- AlGa5P6 in Cm, monoclinic, (010) surface, 11.7 Å film: revPBE+D3(BJ) ionization potential 5.38 eV
- O5TaV in P2_1/m, monoclinic, (010) surface, 3.7 Å film: PBEsol ionization potential 6.90 eV
- GaSe in P-6m2, sheet, 1 layer: LDA ionization potential 6.08 eV [lab value: GaSe (P-6m2): ionisation energy = 5.4 eV (ultraviolet photoemission in ultrahigh vacuum)]
- CdPbTe2 in R-3m, rhombohedral, (11-20) surface, 6.6 Å film: PBEsol ionization potential 4.61 eV
- MgTe5Zn4 in R3m, rhombohedral, (11-20) surface, 4.3 Å film: r2SCAN ionization potential 5.67 eV
- Sb4Se3Te3 in C2/m, monoclinic, (010) surface, 4.1 Å film: PBEsol+D3 ionization potential 4.79 eV
- rock-salt strontium telluride in Fm-3m, cubic, (110) surface, 9.4 Å film: PBEsol ionization potential 4.26 eV
- ferroelectric LiNbO3 in R3c, (11-20) surface, 7.6 Å film: r2SCAN ionization potential 7.41 eV
- ZrSn3S8 in P2/m, sheet, 2 layers: LDA ionization potential 6.74 eV
- wurtzite AlAs in P63mc, (10-10) surface, 14.0 Å film: LDA ionization potential 5.51 eV [lab value: AlAs (F-43m): ionisation energy = 6 eV]
- Cd2SeTe in R3m, rhombohedral, (11-20) surface, 8.9 Å film: LDA ionization potential 5.56 eV
- GeSiO4 in Pmn21, (100) surface, 4.2 Å film: PBEsol ionization potential 7.26 eV
- BiSbSe2Te, neutral bismuth-on-antimony antisite defect in a sheet, 20-atom cell: LDA ionization potential 5.81 eV
- Ga2AsP in Cm, (010) surface, 17.6 Å film: rSCAN ionization potential 5.33 eV
- α-magnesium hydride, (001) surface, 9.0 Å film: PBEsol ionization potential 5.41 eV
- ZnTe (zinc telluride) in P6_422, hexagonal, (10-10) surface, 6.2 Å film: PBEsol ionization potential 4.74 eV [lab value: ZnTe (phase not stated): ionisation energy = 5.76 eV (photothreshold)]